Calculated properties

We ran PBEsol on S4 Sc3 Y1 in Pm3̄m, cubic and found that its V/N is 18.0 Å^3/atom.
We ran BEEF-vdW on Ag1 Au2 in Immm, orthorhombic and found that its D(E) averaged from about 0.2 eV below to about 0.2 eV above E_F is 0.278 states/eV per atom and its avg. Fermi velocity v_F is 11.73 10⁵ m/s.
We ran r²SCAN on ordered Rb₂S₀.₅Se₀.₅ in P4/mmm, tetragonal (+0.5% (001) biaxial strain) (remark: without LO-TO splitting) and found that its highest-frequency Γ mode without LO–TO splitting is 157 1/cm.
We ran HSE06 on Ga1 Ni1 O3 in P6₃/mmc, hexagonal and found that its net magnetic moment μ is 0.20 μB/atom.
When Au1 Li2 Zr1 in Pmm2, orthorhombic is calculated with rMGGAC, the D(E) averaged from about 0.2 eV below to about 0.2 eV above E_F is 0.558 states/eV per atom and the avg. Fermi velocity v_F is 4.185 10⁵ m/s.
When C2 Hf1 N2 Zr3 in Cmmm, orthorhombic is calculated with PBEsol, the bulk modulus B_0 is 258 GPa.
We ran Tersoff (force field) on zinc-blende gallium nitride (pressure: 12 GPa) and found that its V/N is 10.8 Å^3/atom. Experimentally, GaN (P63mc) at ambient pressure has a volume of 11.52 Å³/atom (diffraction).
When MgZn2CdTe2Se2 in Pm is calculated with PET-MAD-S 1.6+D3(BJ) (machine-learned potential), the arithmetic mean of the Voigt and Reuss shear moduli is 19.17 GPa, the VRH Young's modulus is 50.83 GPa, the highest Γ-point phonon frequency of the simulation cell is 279.9 1/cm, the ν_VRH is 0.326, the longitudinal wave velocity of the polycrystalline aggregate is 3.804 km s⁻¹ and the transverse wave speed c_T in a polycrystalline solid is 1.935 km s⁻¹.
When Li1 N1 Sr1 in P4₂/mmc, tetragonal is calculated with r²SCAN, the formation energy from the elements is -0.65 eV atom⁻¹.
When In2GaP3 in I-4m2 (at 4 GPa) is calculated with HSE06, the calculated E_g is 1.96 eV.
When Hf1 S3 Se1 Ta1 in P3m1, trigonal is calculated with MS2 (remark: doubtful: it includes the strain energy of another functional's geometry), the formation energy from the elements is -1.26 eV atom⁻¹.
We ran r²SCAN on Pb2 Se1 Sn1 Te3 Zn1 in Pm, monoclinic and found that its ρ_calc is 6.795 g/cc, its mean nearest-neighbour distance is 2.786 Å, its a is 7.699 Å, its cell parameter along the b axis is 4.434 Å, its c lattice constant is 7.764 Å and its lattice angle β of the conventional cell is 102.2 deg.
When Mo1 Ni3 in Pm3̄n, cubic is calculated with PBEsol, the bulk modulus B_0 is 253 GPa.
We ran PBEsol on calcium diazenide in I4/mmm, tetragonal (cell parameters taken from SrN₂) and found that its electrical resistivity at 300 K is 52.6 μΩ·cm.
When Zn5S2SeTe2 in R3m is calculated with HSE06, the calculated minimum vertical band gap is 1.292 eV.
We ran HISS on Ca2 La1 Rh1 Sr1 in P4/mmm, tetragonal (cell parameters taken from SrCa₂LaNi) and found that its calculated E_g is 0.00 eV.